Computed values

Calculations on rhombohedral BiSbSTe₂ [#160] with DFT-LDA yield an average electron effective mass of 0.36 m₀. Calculations on monoclinic GeSi₈C₃ [#8] with GGA-PBE yield a DOS within ~0.4 eV of EF of 0.118 states/eV per atom. With PET-OMat-S (machine-learned potential), we obtain for rhombohedral NaLiMgMn₃O₈ [#160] a shear sound speed (polycrystalline) of 3.671 km s⁻¹ and an elastic Debye temperature θD of 547.6 K. Calculations on hexagonal GeSi₃ [#187] with r2SCAN meta-GGA yield a length of lattice vector a of 3.867 Å and a unit-cell parameter c of 12.79 Å. With DFT-LDA, we obtain for trigonal TaMoSSe₃ [#156] a formation energy of -0.87 eV per atom. Calculations on rhombohedral Nb₂MoCo₉ [#160] with GGA-PBE yield a DOS within ~0.4 eV of EF of 0.960 states/eV per atom. Calculations on the orthorhombic PdNiGeSi(100) surface [#31] (film 5.0 angstroms in thickness) with GGA-PBE yield a γ_surf of 1.18 J/m^2. Calculations on trigonal Zn₃SSeTe [#156] with GGA-PBEsol (remark: without LO-TO splitting) yield an ω_max(Γ) of 304 cm-1. With PET-OMat-S (machine-learned potential), we obtain for orthorhombic SnPtSe₄ [#74] a volume of 26.5 Å3/atom. With SevenNet-l3i5 (machine-learned potential), we obtain for Br_Se (next to 3 Mo) in trigonal MoVS₂Se₂ [#156] (on 1 of 8 sublattice sites) (remark: doubtful: it includes the strain energy of another functional's geometry) a substitution energy of 0.72 eV. Calculations on Liᵢ⁰ in cubic Na₃SbO₃ [#217] (28-site supercell) with PBE0@PBE yield a theoretical largest eigenvalue gap in the neighborhood of the Fermi level of 2.998 eV, a theoretical HOMO-LUMO energy gap ΔEHL of 1.160 eV, a total magnetic moment per cell of 1 Bohr magnetons and a maximum site-projected spin moment of 0.026 Bohr magnetons. With GGA-PBEsol, we obtain for MnFeSb [P-62m] a magnetic moment per atom of 1.50 Bohr magnetons per atom. With PBEsol+D3, we obtain for a sheet of BiTeI [P63mc] (1 layer) (remark: doubtful) a conduction band minimum below the vacuum level of 3.93 eV. Calculations on orthorhombic TiOBr [#59] with PBE+D3(BJ) yield a length of lattice vector a of 3.354 Å, a unit-cell edge length b of 4.018 Å, a unit-cell parameter c of 7.873 Å, a crystallographic density Dx of 4.500 g cm⁻³, a mean nearest-neighbour distance of 2.198 Å and an average layer spacing d_avg of 7.873 Å. As measured, TiOBr (Pmmn) has a = 3.487, b = 3.787, c = 8.529 Å (diffraction, on the paper's own axes) and a density of 4.22 g/cm³ (293 K, pycnometry). With GGA-PBEsol, we obtain for v_Ge⁰ (next to 3 Ge and 1 Si) in trigonal Ge₂SiC [#156] (32-site supercell) a mean radial displacement of the defect's first coordination shell (positive outward) of -0.451 Å and a maximum displacement of a host atom from its unrelaxed position of 0.485 Å. Calculations on In_Tl in hexagonal Sr₂TlAsI₂ [#187] ((0001) biaxial strain ε∥ = +0.75% (ordered-cell indexing), 1 of 4 sublattice sites) with GGA-PBE yield a length of lattice vector a of 4.601 Å, a unit-cell parameter c of 12.90 Å, an average distance from the dopant site to its 6 nearest neighbors of 3.537 Å and a change in cell volume per atom of -0.084 %. Calculations on CdZn5Te3Se3 [Cm] with GLLB-SC yield a directional harmonic mean hole mass ⟨1/mh*⟩⁻¹ of 0.283 m₀. Calculations on the orthorhombic HfWO₄(100) surface [#31] (film 9.1 angstroms in thickness) with PET-MAD-S 1.6 (machine-learned potential) yield a γ_surf of 1.23 J/m^2. With GGA-PBE, we obtain for the monoclinic FeNiB₂(010) surface [#11] (film 6.0 angstroms in thickness) (remark: doubtful) a work function of 5.08 eV. Calculations on rhombohedral ZnSnN₂ [#160] with GGA-PBE yield a length of lattice vector a of 3.417 Å, a unit-cell parameter c of 16.59 Å, a crystallographic density Dx of 6.300 g cm⁻³, a mean nearest-neighbour distance of 2.060 Å and a min. internuclear distance of 2.031 Å. With GGA-PBEsol, we obtain for a neutral Al vacancy (site 2 of 2) in YScAl4N6 [Cm] (36-atom cell) a theoretical largest eigenvalue gap in the neighborhood of the Fermi level of 2.066 eV and a theoretical HOMO-LUMO energy gap ΔEHL of 0.222 eV. With PBE+D3, we obtain for v_Cu⁰ in cubic Be₄CuZn [#216] (48-site supercell) a DOS within ~0.4 eV of EF of 0.160 states/eV per atom. With PET-OMAD-S (machine-learned potential), we obtain for cubic MgCdAl₄S₈ [#216] a Voigt-Reuss-Hill Poisson ratio ν_VRH of 0.338, a speed of sound (longitudinal, polycrystalline) of 6.228 km s⁻¹, a shear sound speed (polycrystalline) of 3.081 km s⁻¹ and an elastic Debye temperature θD of 386.1 K. With GGA-PBEsol, we obtain for the tetragonal Hg₂In(100) surface [#139] (film 7.3 angstroms in thickness) a DOS within ~0.2 eV of EF of 0.488 states/eV per atom. With GGA-PBE, we obtain for Hf_Ti (site 2 of 3) in trigonal Ti₃Ta₃Al₂C₄ [#156] (x_Hf = 16.7%) a DOS within ~0.4 eV of EF of 0.314 states/eV per atom. Calculations on Va_Si⁰ (site 1 of 2) in trigonal VSiC₂ [#156] (32-atom cell, chemical potentials of the pure elements) with PET-MAD-S 1.6 (machine-learned potential) yield a ΔEf of 6.33 eV. With GGA-PBE, we obtain for monoclinic NiAsSe₃ [#12] a DOS within ~0.4 eV of EF of 0.576 states/eV per atom. With r2SCAN+rVV10, we obtain for S_N (site 6 of 8) in trigonal W₂NbCrN₄ [#156] (x_S = 12.5%) a DOS within ~0.4 eV of EF of 0.516 states/eV per atom. With GGA-PBE, we obtain for Ti_Zr⁰ in orthorhombic ZrTiN [#31] (24-atom cell, chemical potentials of the pure elements) a ΔEf of -0.02 eV. Calculations on Hf_Sn in 1T-SnS₂ (on 1 of 9 sublattice sites) with PBE+D3(BJ) yield a length of lattice vector a of 3.660 Å, a unit-cell parameter c of 5.810 Å, an average distance from the dopant site to its 6 nearest neighbors of 2.568 Å and a change in cell volume per atom of 0.207 %. Calculations on a sheet of AuI [P42/ncm] (3 layers) with r2SCAN+rVV10 yield a VBM depth below vacuum of 5.05 eV. With PW91, we obtain for the tetragonal KAuCl₄(100) surface [#140] (film 10.6 angstroms in thickness) (remark: doubtful: it includes the strain energy of another functional's geometry) a γ_surf of 0.07 J/m^2.